Computed values

With DFT (r2SCAN), we obtain for Al3 Pt1 Ru4 Ti2 [#160] (+3% uniaxial strain along [0001]) a DOS within ~0.2 eV of E<sub>F</sub> of 0.331 states/eV per atom, a total energy per atom referenced to zero strain of 10.29 meV atom⁻¹ and a uniaxial tensile stress (negative in compression) of 7.949 GPa.

Calculations on Ga1 In2 Se1 Te2 [#71] (+3% uniaxial strain along [010], other dimensions held) with DFT (PBEsol) yield a DOS within ~0.2 eV of E<sub>F</sub> of 0.358 states/eV per atom, a total energy per atom referenced to zero strain of 5.849 meV atom⁻¹ and a uniaxial tensile stress (negative in compression) of 2.185 GPa.

With DFT (r2SCAN), we obtain for Hf1 Nb1 O6 Sr2 [#123] a DOS within ~0.2 eV of E<sub>F</sub> of 0.243 states/eV per atom.

Calculations on Li2 Mg1 [#227] with DFT (PBE) yield a DOS within ~0.2 eV of E<sub>F</sub> of 0.520 states/eV per atom.

Calculations on La2 Ni1 S6 Si1 [#123] (at 15 GPa) with DFT (r2SCAN) yield a DOS within ~0.2 eV of E<sub>F</sub> of 0.214 states/eV per atom.

With DFT (PBE), we obtain for Au3 Co3 Pd1 Zn1 [#99] a DOS within ~0.2 eV of E<sub>F</sub> of 0.976 states/eV per atom, a spin polarisation near the Fermi level of -72.08 % and a largest local magnetic moment (spin contribution) of 1.882 μB.

With DFT (PBEsol), we obtain for Ni3Cu3Sn2 [R-3m] (at 5 GPa) a DOS within ~0.2 eV of E<sub>F</sub> of 0.421 states/eV per atom.

Calculations on NiAs-type MoN [#194] (-1.5% uniaxial strain along [1-100]) with DFT (PBEsol) yield a DOS within ~0.2 eV of E<sub>F</sub> of 0.484 states/eV per atom and a mean carrier speed at the Fermi energy of 6.776 10⁵ m/s.

Calculations on cubic ZrN with DFT (PBE) yield a DOS within ~0.2 eV of E<sub>F</sub> of 0.342 states/eV per atom, a mean carrier speed at the Fermi energy of 9.960 10⁵ m/s, a G<sub>VRH</sub> of 149.2 GPa, a VRH Young's modulus of 373.3 GPa, an elastic stiffness constant C<sub>11</sub> of 525.6 GPa and an elastic stiffness constant C<sub>12</sub> of 111.9 GPa. Measurements on it find a shear modulus of 157 GPa (cubic rocksalt), a Young's modulus of 340 GPa (sound velocity), a C11 of 471 GPa (rock salt) and a C12 of 88 GPa (rock salt).

Calculations on Bi2 Cr1 Mn1 [#164] (on the lattice of CrMnSb2) with r²SCAN+rVV10 yield a DOS within ~0.2 eV of E<sub>F</sub> of 0.425 states/eV per atom, a mean carrier speed at the Fermi energy of 6.034 10⁵ m/s, a spin polarisation near the Fermi level of 26.29 % and a largest local magnetic moment (spin contribution) of 3.688 μB.

Calculations on Au1 In1 [#123] with DFT (PBE) yield a DOS within ~0.2 eV of E<sub>F</sub> of 0.417 states/eV per atom.

With r²SCAN+rVV10, we obtain for Co2 Pd1 [#63] (spins ferromagnetic) a DOS within ~0.2 eV of E<sub>F</sub> of 0.772 states/eV per atom, a spin polarisation near the Fermi level of -69.27 % and a largest local magnetic moment (spin contribution) of 1.971 μB.

With rev-vdW-DF2, we obtain for Mo1 Te4 Zr1 [#187] a DOS within ~0.2 eV of E<sub>F</sub> of 0.322 states/eV per atom.

With DFT (PBE), we obtain for CoGe [Pm-3m] a DOS within ~0.2 eV of E<sub>F</sub> of 0.698 states/eV per atom, a spin polarisation near the Fermi level of -44.65 % and a largest local magnetic moment (spin contribution) of 0.757 μB.

Calculations on Nb2RhGa [Pmmm] with DFT (PBEsol) yield a DOS within ~0.2 eV of E<sub>F</sub> of 0.607 states/eV per atom and a mean carrier speed at the Fermi energy of 4.831 10⁵ m/s.

With DFT (r2SCAN), we obtain for C1 Si1 Ta1 Zr1 [#160] a DOS within ~0.2 eV of E<sub>F</sub> of 0.647 states/eV per atom and a mean carrier speed at the Fermi energy of 4.013 10⁵ m/s.

Calculations on ZrTa3Si4 [Pmm2] (at 6 GPa) with DFT (PBE) yield a DOS within ~0.2 eV of E<sub>F</sub> of 0.413 states/eV per atom.

With DFT (PBE), we obtain for Cd1 Hf4 Pd1 [#12] (-3% uniaxial strain along [010], other dimensions held) a DOS within ~0.2 eV of E<sub>F</sub> of 0.474 states/eV per atom, a total energy per atom referenced to zero strain of 11.36 meV atom⁻¹ and a uniaxial tensile stress (negative in compression) of -6.201 GPa.

Calculations on Al2 Co1 Rh1 [#123] with AM05 yield a DOS within ~0.2 eV of E<sub>F</sub> of 0.417 states/eV per atom, a mean carrier speed at the Fermi energy of 3.131 10⁵ m/s and a largest local magnetic moment (spin contribution) of 0.000 μB.

Calculations on a two-dimensional crystal of Hf1 Se2 Te2 Ti1 with DFT (PBEsol) yield a DOS within ~0.2 eV of E<sub>F</sub> of 0.271 states/eV per atom.

Calculations on Cu4 Ga4 Ni1 Pd1 [#99] with PW91 (remark: doubtful: the k-mesh, or the interpolation on it, may be too coarse) yield a DOS within ~0.2 eV of E<sub>F</sub> of 0.422 states/eV per atom.

With DFT (PBE), we obtain for Ru3 Si1 Sn1 Y1 [#187] (+3.6% biaxial strain in the (0001) plane) (remark: doubtful) a DOS within ~0.2 eV of E<sub>F</sub> of 1.085 states/eV per atom and a total energy per atom referenced to zero strain of 28.71 meV atom⁻¹.

Calculations on As1 Nb1 P1 Ta1 [#44] with r²SCAN+rVV10 yield a DOS within ~0.2 eV of E<sub>F</sub> of 0.131 states/eV per atom.

With SCAN, we obtain for ZrMoN2 [R-3m] a DOS within ~0.2 eV of E<sub>F</sub> of 0.493 states/eV per atom and a mean carrier speed at the Fermi energy of 4.963 10⁵ m/s.

With WC, we obtain for H1 V1 [#225] (on the lattice of NiH) a DOS within ~0.2 eV of E<sub>F</sub> of 0.698 states/eV per atom and a mean carrier speed at the Fermi energy of 3.563 10⁵ m/s.

Calculations on CuInSe2 [C2/m] (on the lattice of CuInS2) with DFT (PBEsol) yield a DOS within ~0.2 eV of E<sub>F</sub> of 0.369 states/eV per atom and a mean carrier speed at the Fermi energy of 5.456 10⁵ m/s.

With DFT-LDA, we obtain for Al2 B2 Mn1 V1 [#38] (+2% biaxial strain in the (001) plane) a DOS within ~0.2 eV of E<sub>F</sub> of 0.378 states/eV per atom, a spin polarisation near the Fermi level of 11.25 % and a largest local magnetic moment (spin contribution) of 1.337 μB.

With PBE+D3(BJ), we obtain for Ge1 Sc2 Se2 Te2 [#160] (at 3 GPa) a DOS within ~0.2 eV of E<sub>F</sub> of 0.874 states/eV per atom.

Calculations on LaNi2Sn2 [I4/mmm] with r²SCAN+rVV10 yield a DOS within ~0.2 eV of E<sub>F</sub> of 0.739 states/eV per atom.

With DFT-LDA, we obtain for GeSiCSn [P3m1] (at 3 GPa) a DOS within ~0.2 eV of E<sub>F</sub> of 0.180 states/eV per atom.

With DFT-LDA, we obtain for Nd1 Se1 [#225] (on the lattice of NdTe) (remark: doubtful) a DOS within ~0.2 eV of E<sub>F</sub> of 3.199 states/eV per atom.

Calculations on Al1 B1 N1 P1 [#156] with PBE+D3(BJ) yield a DOS within ~0.2 eV of E<sub>F</sub> of 0.210 states/eV per atom.